Calculated properties

Li4TaBiNb2O12 (R3), +3% uniaxial strain along [0001] / PBEsol / mean atomic volume 10.9 Å3/atom
orthorhombic WTiO₄ (No. 47), +1.5% biaxial strain in the (100) plane / PET-OMAD-S (machine-learned potential) / mean atomic volume 11.0 Å3/atom
Hf2GeSi3 (C2) / PET-OMat-S (machine-learned potential) / bulk modulus 127 GPa
rhombohedral ordered CoGe₀.₂₅Si₀.₇₅ (No. 146), -2.25% biaxial strain in the (0001) plane / PBE / lattice strain Δd/d0 of the (0001) planes 1.903 %
wurtzite InP (P63mc) / PBE / cell parameter a 4.206 angstrom / cell length c 6.902 angstrom / mass density 4.580 g/cm^3 / avg. NN distance rNN 2.577 angstrom [experimental value: InP (F-43m): density = 4.79 g/cm³ (300 K); InP (P63mc): a = 4.142, c = 6.801 Å (nanostructure, X-ray diffraction)]
tetragonal CdSnO₂ (No. 99), on the lattice of PbSnO2 / rev-vdW-DF2 (remark: without LO-TO splitting) / maximum zone-center phonon frequency (no LO-TO splitting) 491 cm⁻¹
trigonal Cu₂CdSnO₄ (No. 164), at 8 GPa / PBEsol (remark: doubtful) / density of states within about 0.2 eV of the Fermi energy 0.395 states/eV per atom
TiTaCo2 (P4/mmm) / WC (remark: doubtful: it includes the strain energy of another functional's geometry) / formation energy -0.29 eV/atom
YScO3 (Pm-3m) / PBE / computed electronic band gap 2.39 eV [experimental value: YScO3 (amorphous): band gap = 6.0 eV (film)]
monoclinic H₂PbCo₂As₂O₁₀ (No. 12) / PET-OMat-S (machine-learned potential) (remark: without LO-TO splitting) / maximum zone-center phonon frequency (no LO-TO splitting) 3399 cm⁻¹
rhombohedral Ti₄VN₅ (No. 166), +1.5% biaxial strain in the (11-20) plane / PBEsol / computed electronic band gap 0.00 eV
orthorhombic K₂NaInAs₂ (No. 72) / r²SCAN+D3(BJ) (remark: without LO-TO splitting) / maximum zone-center phonon frequency (no LO-TO splitting) 218 cm⁻¹
monoclinic ordered ZnSn₀.₅Si₀.₅N₂ (No. 7) / LAK / average electron effective mass 0.22 m_e
cubic KBH4 (F-43m), -2% uniaxial strain along [110] / PBE / ε(0) 5.2
SnSSe, 2D sheet / HSEsol (remark: doubtful) / VBM depth below vacuum 6.82 eV
Y3Sc2InN6 (P2/m) / PBEsol / formation energy -1.56 eV/atom